Within HSE, strontium calcium titanium oxide (SrCaTiO4) (Pbcm) is found to have an E_form of -3.16 eV per atom.

Within r²SCAN, the Th-Pd-Be compound ThPd3Be2 (P6/mmm) is found to have a bulk modulus of 150 GPa.

RhAsSe (Pca21) was studied in r2SCAN+rVV10, where its magnetic moment per atom equals 0.00 μ_B/atom.

Mg2CdAs2 (P-3m1) was studied in HSE, where its calculated bandgap equals 0.81 eV.

double perovskite barium magnesium tungstate was studied in HSE, where its calculated bandgap equals 4.34 eV.

Within r²SCAN, Y2Zr3Ta2C6 (R-3m) is found to have a bulk modulus of 162 GPa.

SRO (Pnma) (without spin polarization) was studied in r²SCAN, where its E_form equals -1.93 eV per atom.

The (10-12) surface of calcium bismuth oxide (CaBi2O6) (P-31m) was studied in r²SCAN, where its surface energy σ equals 0.94 J m⁻².

Within r²SCAN, the (01-12) surface of barium scandium oxide (Ba3Sc4O9) (R-3) is found to have a surface energy σ of 0.93 J m⁻².

In the lab, KAlO2 (Pbca) shows a formation enthalpy of -1141 kJ/mol (298 K). Within r²SCAN, potassium aluminate (Pna21) is found to have an E_form of -2.80 eV per atom.

Within r²SCAN, Ta5W17GeSb (I4mm) is found to have a theoretical density of 17.30 g/cm3, a ΔE vs. competing phases of 70 meV/atom, a cohesive energy per atom of 7.61 eV per atom and a DOS(EF) of 0.41 per eV per atom.

Ba16CuAl6NbSb8S40 (Cm) was studied in HSEsol, where its calculated bandgap equals 1.51 eV.

half-Heusler TiRuSb (F-43m) was studied in r²SCAN, where its rigidity modulus equals 40 GPa and its Young's modulus (Y) equals 110 GPa.

Experiment gives RbTaO3 (C2/m) a volume of 16.53 Å³/atom (diffraction). Within r²SCAN, rubidium tantalate (Pm-3m) is found to have an atomic volume of 13.1 Å³/atom.

Within r2SCAN+rVV10, (H3O)Cd(HCl)BrClF (C2/m) is found to have an atomic volume of 15.9 Å³/atom.

Cu6CdAl8ThO24 (Pm-3) was studied in r²SCAN, where its bulk modulus equals 232 GPa.

Within r²SCAN, Ba3Sr3Lu2Ir2O12 (R32) is found to have a magnetic moment per atom of 0.00 μ_B/atom.

Li5Al3Se6Br2 (I-43m) was studied in r2SCAN+rVV10, where its magnetic moment per atom equals 0.00 μ_B/atom.

Ba3Ti2O5Br2 (I4/mmm) was studied in r2SCAN+rVV10, where its bulk modulus equals 64 GPa.

Within HSE, copper zirconium nitride (CuZr2N3) (R-3m) is found to have a calculated bandgap of 2.40 eV.

ZnBeGeSiN4 (Pmc21) was studied in HSE, where its calculated min. direct gap equals 4.31 eV, its theoretical density equals 4.94 g/cm3 and its ΔE vs. competing phases equals 48 meV/atom.

The point defect Mg(Ga) in rubidium gallium oxide (RbGaO2) (I-42d) was studied in the study of a defect (r2SCAN, against HSE06's band edges, with one trapped carrier's self-interaction removed), where its defect formation energy for a midgap Fermi level, minimized over the allowed atomic chemical potentials equals 0.45 eV.

barium platinum copper antimonide (Ba2Pt4CuSb3) (P-4m2) was studied in r²SCAN, where its E_form equals -0.80 eV per atom.

Within r²SCAN, magnesium zinc selenide (MgZn3Se4) (I-42m) is found to have an atomic volume of 23.6 Å³/atom.